Simulation summary

HSE06 hybrid DFT predicts that Co2NiCu3Sn6 in R-3 (at 8 GPa) has an average volume per atom of 16.5 Å^3/atom.

DFT (PBEsol) predicts that Hg₅Se₂Te₃ in I4̄m2, tetragonal has an average volume per atom of 32.2 Å^3/atom.

DFT (PBEsol) predicts that Cd₃Zn₂S₄Te in R3m, rhombohedral has an average volume per atom of 24.2 Å^3/atom.

rVV10 predicts that Mo2S2SeTe in P3m1 has an average volume per atom of 21.0 Å^3/atom.

rigid-ion Morse (force field) predicts that CaSnO₃ (calcium stannate) in R3̄, rhombohedral (-1% (0001) biaxial strain) has an average volume per atom of 13.2 Å^3/atom. As measured, unstrained CaSnO3 (R-3) has a volume of 13.29 Å³/atom (diffraction).

MACE-MPA-0 (machine-learned potential) gives Ta₂W₂Cu in I4/mmm, tetragonal an average volume per atom of 16.3 Å^3/atom.

SevenNet-l3i5 (machine-learned potential) predicts that RbLi2F3 in Immm has an average volume per atom of 13.1 Å^3/atom.

HSE06 hybrid DFT predicts that Ge3Sn6C in R3m (at 3 GPa) has an average volume per atom of 26.1 Å^3/atom.

OFR2 predicts that TaNbCo4Al6 in I4/mmm has an average volume per atom of 12.9 Å^3/atom.

HSE06 hybrid DFT gives Pb₂HgSnSe₄ in P2/m, monoclinic an average volume per atom of 27.3 Å^3/atom.

rev-vdW-DF2 predicts that SnSSe in P2₁/m, monoclinic has an average volume per atom of 25.2 Å^3/atom.

r2SCAN+D3(BJ) predicts that BiHAt2 in P63/mmc has an average volume per atom of 29.9 Å^3/atom.

r2SCAN meta-GGA predicts that YMoN3 in Ama2 (-0.75% biaxial strain in the (010) plane) has an average volume per atom of 14.5 Å^3/atom.

DFT-LDA gives Mo₂N (dimolybdenum nitride) in P3̄1m, trigonal an average volume per atom of 11.8 Å^3/atom. In the lab, Mo2N (I41/amd) shows a volume of 11.76 Å³/atom (diffraction).

MACE-MPA-0 (machine-learned potential) predicts that Ca₂PtO₄ in Cmmm, orthorhombic has an average volume per atom of 14.6 Å^3/atom.

MACE-MPA-0 (machine-learned potential) gives Na₂AgScCl₆ in R3̄, rhombohedral an average volume per atom of 25.6 Å^3/atom.

HSE06 hybrid DFT gives Pt4Zn3Al in I4/mmm an average volume per atom of 14.3 Å^3/atom.

DFT (PBEsol) gives WPd₂ in Immm, orthorhombic (+3% (001) biaxial strain) an average volume per atom of 15.2 Å^3/atom.

r2SCAN meta-GGA predicts that Na₂Zn₂PAs in P6̄m2, hexagonal has an average volume per atom of 20.7 Å^3/atom.

HSE06 hybrid DFT gives In₃AlAsSb₃ in R3m, rhombohedral an average volume per atom of 31.9 Å^3/atom.

rVV10 predicts that ZrGaAl₂ in I4/mmm, tetragonal has an average volume per atom of 17.8 Å^3/atom.

r2SCAN meta-GGA predicts that SrRuO₃ (SRO) in I4/mcm, tetragonal (-1% axial strain in the [001] direction) has an average volume per atom of 12.1 Å^3/atom. Experiment gives unstrained SrRuO3 (Pnma) a volume of 12.08 Å³/atom (diffraction).

DFT (PBEsol) predicts that RuNiPt₂ in Fm3̄m, cubic has an average volume per atom of 13.9 Å^3/atom.

HSEsol gives VCo in Pm3̄m, cubic an average volume per atom of 11.9 Å^3/atom.